| Formula | Symmetry | Functional | Result | experimental value |
|---|---|---|---|---|
| NbFeCo2 | #225 | r2SCAN | ΔE_f -0.1 eV atom⁻¹ | - |
| cobalt metal | #213 | r2SCAN | net magnetization 1.8 μB per atom | Co (P63/mmc): saturation moment per atom 1.72 μB (single crystal, Magnetization curves down to 2.4 K) |
| Y(OH)S | #11 | r2SCAN+rVV10 | crystallographic density D_x 3.74 g/cm^3; formation energy ΔE_cp relative to the most competing phases -11 meV/atom; cohesive energy of the solid 5.46 eV atom⁻¹ | - |
| KPt2Be2 | #139 | r2SCAN | net magnetization 0.0 μB per atom | - |